optB88-vdW run on Sn₃Ge₃S₂Se₂Te₂ [Cm, no. 8] finished: volume = 28.3 Å³ per atom
r2SCAN meta-GGA run on Rh2Ni [Immm] finished: a = 2.675 angstrom, unit-cell parameter b = 3.648 angstrom, c = 7.840 angstrom, ρ = 11.48 g cm⁻³, average nearest-neighbor distance = 2.582 angstrom
r2SCAN meta-GGA run on CaInP [P3m1, no. 156] finished: me* = 0.34 m0
HISS run on ZrRuAl [Cmcm] finished: volume = 16.9 Å³ per atom
r2SCAN meta-GGA run on Sc₆Sn₂SiTe₃ [C2/m, no. 12], at 1 GPa finished: N(E) within ~0.4 eV of EF = 0.243 states/eV per atom
DFT (PBEsol) run on Ti₂TaBi [P4/mmm, no. 123] finished: N(E) within ~0.2 eV of EF = 0.768 states/eV per atom, average Fermi velocity = 3.326 10⁵ m/s, Hill shear modulus = 68.43 GPa, E_Hill = 175.1 GPa, C11 = 212.6 GPa, C12 = 105.8 GPa
DFT (PBEsol) run on Sc6In3P2N [C2/m] finished: N(E) within ~0.4 eV of EF = 0.521 states/eV per atom, Hill shear modulus = 43.67 GPa, E_Hill = 110.8 GPa, highest Gamma-point phonon wavenumber of the calculated cell = 408.0 cm^-1, energy relative to the composition-weighted average of Sc₂InN and Sc₂InP in their R3̄m forms = 38.99 meV per atom, Hill-averaged Poisson ratio = 0.269
DFT (PBEsol) run on SrIn₂O₄ [Pnma, no. 62], +1.2% uniaxial strain along [001] finished: volume = 13.3 Å³ per atom; vs experiment: unstrained SrIn2O4 (Pnma): volume = 13.10 Å³/atom (diffraction)